Formula	Symmetry	Case	Functional	Remark	Calculated band gap [eV]	observed
Al2AsPS4Se4	P2, No. 3	(1+1) SL	HSE	-	2.25	-
SnKSb	P6_3mc, No. 186	-	DFT-LDA	-	0.21	optical gap 0.54 eV (from a Tauc plot for an indirect gap, at an unstated temperature, by diffuse reflectance)
Li2SrTaNbO7	P4/mmm	2 + 2 superlattice	PBE0@PBE	-	4.23	-
Co6FeMn	Pmm2, No. 25	(2+2) SL	GGA-PBE	doubtful	0.00	-
hafnium(IV) sulfide	-	2D sheet, two monolayers in the same orientation, sulfur above sulfur	HSE06@PBE	-	2.01	-
GST-124	-	2D sheet, two monolayers in the same orientation, tellurium above tellurium	HSEsol	doubtful: the step to a band edge, which was taken from another method's bands, may not hold here	0.00	-
Bi2Te2S	-	2D sheet	HSE06@PBE	-	1.42	-
Ni3Ir	R-3m, No. 166	-	r²SCAN+rVV10	-	0.00	-
SiTe2	-	sheet, two layers, parallel, Te over Si	DFT-LDA	-	0.00	-
Ge2P2Te	-	2D sheet, bilayer, one layer rotated by 180°, P over deeper-lying P	DFT-LDA	-	0.00	-
inverse perovskite InTi3C	-	-	GGA-PBE	-	0.00	-
molybdenum(IV) selenide	-	2D sheet, bilayer, parallel stacking, Se over Mo	PBE+D3(BJ)	-	1.10	-